Simulation summary

At the HSE06 level, Ni4In7Sn in P-43m shows a formation energy of -0.21 eV per atom.
According to PBEsol, TiNi2Cu in P4/mmm has a formation energy of -0.31 eV per atom.
At the PBEsol level, hexagonal ZrRuSn in P-62m shows a formation energy of -0.58 eV per atom.
At the PET-OMat-S (machine-learned potential) level, monoclinic Cu2HgSiSSe3 in Cm shows a formation energy of -0.31 eV per atom.
According to LDA, ZrSn2O6 in P-31m has a formation energy of -2.59 eV per atom.
At the mBEEF level, tetragonal MgTaAu2 in P4/mmm shows a formation energy of -0.38 eV per atom.
According to PET-OMAD-S (machine-learned potential), monoclinic InAl3GaPAs4 in Cm has a formation energy of -0.37 eV per atom.
According to PET-MAD-S 1.6 (machine-learned potential), ZrTiSi in P-62m has a formation energy of -0.84 eV per atom.
At the LDA level, MgHfAs2 in R-3m (remark: doubtful: it includes the strain energy of another functional's geometry) shows a formation energy of -0.78 eV per atom.
At the OFR2 level, SrHfAu2 in P4/mmm shows a formation energy of -0.54 eV per atom.
According to PBEsol, cubic Au3VTe4 in P-43m (remark: doubtful: two programs disagree under PBEsol) has a formation energy of -0.13 eV per atom.
According to SCAN, rhombohedral K4CdBi2 in R-3m has a formation energy of -0.45 eV per atom.
At the PET-OMat-S (machine-learned potential) level, MoSn2 in I4/mcm shows a formation energy of 0.01 eV per atom.
At the HSE06 level, cubic FePd7 in Fm-3m shows a formation energy of -0.21 eV per atom.
At the LDA level, tetragonal Li2O in P4_2/mnm shows a formation energy of -2.05 eV per atom. Experimentally, Li2O (fluorite type, Fm-3m) has a formation enthalpy of -142.4 kcal/mol (298 K).
At the r2SCAN level, MgBe2F6 in P-31m shows a formation energy of -3.45 eV per atom.
At the LDA level, Zn5S4Te in I-4 (remark: doubtful: it includes the strain energy of another functional's geometry) shows a formation energy of -0.77 eV per atom.
According to optB88-vdW, tetragonal W5TaAl2 in P-4m2 has a formation energy of -0.10 eV per atom.
At the r2SCAN level, hexagonal FrScTe2 in P6_3/mmc shows a formation energy of -1.44 eV per atom.
According to PBEsol+D3(BJ), trigonal InAl3N3Sb in P3m1 (remark: doubtful: it includes the strain energy of another functional's geometry) has a formation energy of -0.51 eV per atom.
According to HSE06, trigonal CuNi2InSb in P3m1 (remark: doubtful: it includes the strain energy of another functional's geometry) has a formation energy of -0.20 eV per atom.
At the LDA level, zircon-type LuPO4 shows a formation energy of -3.32 eV per atom. Measurements on LuPO4 (I41/amd) find a formation enthalpy of -1956 kJ/mol (powder, 298.15 K, oxide-melt solution calorimetry).
According to SG4, monoclinic Sr4CdHgAs4 in Cm has a formation energy of -0.89 eV per atom.
At the r2SCAN level, tetragonal Hf2RuNi in P4/mmm shows a formation energy of -0.60 eV per atom.